| Crystal | Space group | Case | Functional | Result | expt. |
|---|---|---|---|---|---|
| KScSn$_2$O$_6$ | P4/mmm, no. 123 | - | DFT-PBEsol | calculated density 5.418 g/cm^3; mean NN distance 2.153 Å; cell parameter a 3.986 Å; c 8.053 Å; ⟨d$_{NN}$⟩ (Sc site, 12-fold coordination) 2.652 Å | - |
| TaNb2SbO10 | P4mm | - | DFT-PBEsol | calculated density 4.120 g/cm^3; mean NN distance 1.901 Å; cell parameter a 5.266 Å; c 9.426 Å; ⟨d$_{NN}$⟩ (Sb site, 5-fold coordination) 1.917 Å | - |
| BiSbS$_3$ | Cm, no. 8 | - | PBE+D3(BJ) | calculated density 5.842 g/cm^3; mean NN distance 2.570 Å; cell parameter a 14.26 Å; cell parameter along the b axis 3.850 Å; c 8.865 Å; conventional-cell β 94.15 degrees | - |
| ordered Ta$_3$Ge$_{0.5}$Si$_{0.5}$ | Pm$\bar{3}$, no. 200 | (001)-plane biaxial strain: -1% | DFT (r2SCAN) | calculated density 14.79 g/cm^3; mean NN distance 2.609 Å; d$_{min}$(Ge–first shell) 2.846 Å; distance from germanium to the furthest atom in its first coordination sphere 2.880 Å; lattice strain perpendicular to the (001) planes 0.847 % | - |
| Pd$_3$TeO$_6$ | R3, no. 146 | - | DFT-PBEsol | calculated density 7.394 g/cm^3; mean NN distance 2.043 Å; cell parameter a 5.285 Å; c 15.12 Å; ⟨d$_{NN}$⟩ (Pd site, 6-fold coordination) 2.142 Å | - |
| GdLaNi$_4$ | F$\bar{4}$3m, no. 216 | - | DFT-PBEsol | calculated density 9.612 g/cm^3; mean NN distance 2.669 Å; cell parameter a 7.159 Å; ⟨d$_{NN}$⟩ (Ni site, 6-fold coordination) 2.531 Å | - |
| fcc caesium | - | - | DFT (r2SCAN) | calculated density 1.797 g/cm^3; mean NN distance 5.579 Å | Cs (Im-3m): density = 1.9 g/cm³ |
| B20 manganese silicide | - | (001)-plane biaxial strain: -0.8% | DFT-PBEsol | calculated density 6.188 g/cm^3; mean NN distance 2.260 Å; d$_{min}$(Mn–first shell) 2.260 Å; distance from manganese to the furthest atom in its first coordination sphere 2.755 Å; lattice strain perpendicular to the (001) planes 0.484 % | unstrained MnSi (P213): density = 5.9 g/cm³ (288 K) |
| Al7P6As | Cm | - | DFT-PBEsol | calculated density 2.566 g/cm^3; mean NN distance 2.373 Å; cell parameter a 16.94 Å; cell parameter along the b axis 3.891 Å; c 9.522 Å; conventional-cell β 112.0 degrees | - |
| lithium metaniobate | P4/mbm, no. 127 | - | DFT-PBE | calculated density 4.260 g/cm^3; mean NN distance 2.062 Å; cell parameter a 5.411 Å; c 3.936 Å; minimum nearest-neighbour distance for Nb 1.968 Å | LiNbO3 (trigonal, R3c): density = 4.64 g/cm³ (X-ray density) |
| rubidium hexachlorotellurate(IV) | Fm$\bar{3}$m, no. 225 | - | DFT (LDA) | calculated density 3.545 g/cm^3; mean NN distance 2.730 Å; cell parameter a 9.858 Å; ⟨d$_{NN}$⟩ (Rb site, 12-fold coordination) 3.486 Å | density = 3.146 g/cm³, a = 10.25 Å (K2PtCl6 type (J1_1)) |
| SnPbSTe | R3m, no. 160 | - | DFT (LDA) | calculated density 5.735 g/cm^3; mean NN distance 2.804 Å; cell parameter a 4.031 Å; c 29.97 Å; ⟨d$_{NN}$⟩ (Sn site, 3-fold coordination) 2.663 Å | - |
| ordered SnSe$_{1.25}$Te$_{0.75}$ | Pm, no. 6 | - | rev-vdW-DF2 | calculated density 5.692 g/cm^3; mean NN distance 2.777 Å; cell parameter a 6.943 Å; cell parameter along the b axis 3.919 Å; c 13.47 Å; conventional-cell β 94.54 degrees | - |
| KMnH$_3$ | Pm$\bar{3}$m, no. 221 | (110)-layered antiferromagnetic order | DFT-PBEsol | calculated density 2.757 g/cm^3; mean NN distance 2.093 Å | - |
| FeIr$_6$Pd | P4/mmm, no. 123 | - | DFT-PBE | calculated density 19.12 g/cm^3; mean NN distance 2.691 Å; cell parameter a 3.857 Å; c 7.678 Å; ⟨d$_{NN}$⟩ (Pd site, 12-fold coordination) 2.752 Å | - |
| Ca2HfSnO6 | P4/mmm | - | DFT-PBE | calculated density 5.761 g/cm^3; mean NN distance 2.202 Å; cell parameter a 4.096 Å; c 8.132 Å; ⟨d$_{NN}$⟩ (Ca site, 12-fold coordination) 2.889 Å | - |
| Bi2O3 | P-4b2 | - | DFT (r2SCAN) | calculated density 8.345 g/cm^3; mean NN distance 2.165 Å; cell parameter a 8.253 Å; c 5.445 Å; minimum nearest-neighbour distance for Bi 2.042 Å | density = 9.14 g/cm³ (β, tetragonal), a = 7.74, c = 5.63 Å (diffraction) |
| Ga$_4$NPAs$_2$ | Ama2, no. 40 | - | DFT-PBEsol | calculated density 5.288 g/cm^3; mean NN distance 2.148 Å; cell parameter a 7.539 Å; cell parameter along the b axis 7.540 Å; c 10.47 Å | - |
| NiPt | R-3m | - | DFT-PBE | calculated density 15.53 g/cm^3; mean NN distance 2.639 Å; cell parameter a 2.717 Å; c 12.73 Å; minimum nearest-neighbour distance for Pt 2.639 Å | - |
| TaCo$_2$Al | P4/mmm, no. 123 | - | DFT-PBE | calculated density 10.48 g/cm^3; mean NN distance 2.528 Å; cell parameter a 2.807 Å; c 6.549 Å; ⟨d$_{NN}$⟩ (Ta site, 12-fold coordination) 2.717 Å | - |
| In2AlN2As | Imm2 | - | DFT-PBEsol | calculated density 5.803 g/cm^3; mean NN distance 2.075 Å; cell parameter a 3.674 Å; cell parameter along the b axis 10.59 Å; c 5.291 Å; ⟨d$_{NN}$⟩ (N site, 4-fold coordination) 2.124 Å | - |
| Au$_2$AgGa | P$\bar{6}$m2, no. 187 | - | DFT-PBE | calculated density 13.37 g/cm^3; mean NN distance 2.782 Å; cell parameter a 3.036 Å; c 8.891 Å; ⟨d$_{NN}$⟩ (Ga site, 12-fold coordination) 2.884 Å | - |
| SnO2 | P63mc | - | r²SCAN+D3(BJ) | calculated density 6.485 g/cm^3; mean NN distance 2.094 Å; cell parameter a 3.206 Å; c 8.670 Å; ⟨d$_{NN}$⟩ (O site, 3-fold coordination) 2.095 Å | SnO2 (cassiterite (rutile type), P42/mnm): density = 6.8 g/cm³ |
| ZrNb$_5$N$_6$ | Cmmm, no. 65 | - | DFT (r2SCAN) | calculated density 8.067 g/cm^3; mean NN distance 2.188 Å; cell parameter a 4.419 Å; cell parameter along the b axis 13.40 Å; c 4.450 Å; ⟨d$_{NN}$⟩ (Zr site, 6-fold coordination) 2.210 Å | - |
| Hf2ZrNbO8 | Pmm2 | - | DFT-PBEsol | calculated density 8.608 g/cm^3; mean NN distance 2.050 Å; cell parameter a 3.558 Å; cell parameter along the b axis 7.109 Å; c 5.103 Å; ⟨d$_{NN}$⟩ (Nb site, 4-fold coordination) 2.031 Å | - |
| Hf$_2$Ti$_2$TaN$_5$ | Imm2, no. 44 | - | DFT-PBEsol | calculated density 11.19 g/cm^3; mean NN distance 2.168 Å; cell parameter a 3.092 Å; cell parameter along the b axis 4.370 Å; c 15.46 Å; ⟨d$_{NN}$⟩ (Ta site, 6-fold coordination) 2.187 Å | - |
| WRuP$_2$Cl$_2$ | P$\bar{6}$m2, no. 187 | - | rev-vdW-DF2 | calculated density 6.606 g/cm^3; mean NN distance 2.473 Å; cell parameter a 3.021 Å; c 13.28 Å; ⟨d$_{NN}$⟩ (Ru site, 6-fold coordination) 2.404 Å | - |
| TaMo | R$\bar{3}$m, no. 166 | - | DFT-PBE | calculated density 13.19 g/cm^3; mean NN distance 2.761 Å; cell parameter a 3.092 Å; c 12.64 Å; ⟨d$_{NN}$⟩ (Ta site, 12-fold coordination) 2.926 Å | - |
| HfTaTiN$_3$ | Imm2, no. 44 | - | DFT-PBEsol | calculated density 11.92 g/cm^3; mean NN distance 2.158 Å; cell parameter a 3.084 Å; cell parameter along the b axis 4.361 Å; c 9.309 Å; ⟨d$_{NN}$⟩ (Ti site, 6-fold coordination) 2.174 Å | - |
| perovskite rubidium trifluoromanganate | - | under uniaxial strain of +2% in the [110] direction | DFT (LDA) | calculated density 4.646 g/cm^3; mean NN distance 2.229 Å; d$_{min}$(Rb–first shell) 2.891 Å; distance from rubidium to the furthest atom in its first coordination sphere 2.972 Å; average strain perpendicular to the loading direction -0.591 % | unstrained RbMnF3 (cubic perovskite, Pm-3m): density = 4.317 g/cm³ (300 K, X-ray density) |
| ordered Mo$_{0.5}$W$_{0.5}$Se$_2$ | P$\bar{6}$m2, no. 187 | - | PBE+D3(BJ) | calculated density 8.352 g/cm^3; mean NN distance 2.530 Å; cell parameter a 3.276 Å; c 12.74 Å; ⟨d$_{NN}$⟩ (Mo site, 6-fold coordination) 2.526 Å | - |
| SrCaHf$_2$O$_6$ | P4mm, no. 99 | - | DFT (r2SCAN) | calculated density 7.009 g/cm^3; mean NN distance 2.136 Å; cell parameter a 4.075 Å; c 8.284 Å; ⟨d$_{NN}$⟩ (Hf site, 6-fold coordination) 2.055 Å | - |